Simulation summary

Formula & Symmetry & Case & Theory & Result & experiment \\
\hline
trigonal BiYCsH & P3m1 & - & SCAN0 & average volume per atom 37.9 Å³ per atom & - \\
monoclinic AlSr2GeP & P21/m & lattice fixed to that of Ca2AlGeP & DFT-HSE06 & theoretical smallest valence-to-conduction band gap at the same k-point 0.208 eV & - \\
fcc strontium & - & - & DFT-PBEsol & average volume per atom 51.9 Å³ per atom & volume 56.32 Å³/atom (diffraction) \\
A15 Mo3Sn & Pm-3n & -2% biaxial strain in the (001) plane & r2SCAN+D3(BJ) & average DOS within approximately ±0.2 eV of the Fermi level 0.547 states/eV per atom; elastic strain energy 21.23 meV/atom; average in-plane stress (tensile positive) -10.82 GPa & - \\
K3Cu3P2 & R-3m & at 4 GPa & DFT-PBEsol & lowest ω_opt(Γ) (< 0 if imaginary) 102.6 cm^-1 & - \\
tetragonal Cd4MgS5 & I-4m2 & - & DFT-PBEsol & directional harmonic mean hole mass ⟨1/m_h*⟩⁻¹ 0.381 m_e; G_H 17.67 GPa; Hill-averaged Young's modulus 48.30 GPa; stiffness matrix element C11 90.60 GPa; stiffness matrix element C12 38.00 GPa & - \\
tetragonal TiSiO4 (titanium orthosilicate) & I-4 & - & SevenNet-l3i5 (machine-learned potential) & lowest ω_opt(Γ) (< 0 if imaginary) 28.74 cm^-1 & - \\
tetragonal PbSn2Si5 & P-42m & under uniaxial strain of -1.5% in the [001] direction & DFT-r2SCAN & cell parameter a 5.944 Å; unit cell dimension c 5.802 Å; theoretical density 4.739 g/cm³; average nearest-neighbor distance 2.481 Å; d_min(Sn–first shell) 2.590 Å; distance from Sn to its farthest first-shell neighbor 2.590 Å & - \\
KSrRhF6 & P312 & +1.5% biaxial strain in the (11-20) plane & DFT (LDA) & theoretical bandgap 1.84 eV & - \\
monoclinic CsHS (cesium hydrogen sulfide) & P21/m & - & DFT (LDA) & average volume per atom 27.1 Å³ per atom & - \\
tetragonal SnCs2Cl3I & I4mm & - & DFT-PBEsol & bulk elastic modulus 15 GPa & - \\
La4BiSbO4 & Cmmm & - & DFT-HSE06 & enthalpy of formation -2.83 eV per atom & - \\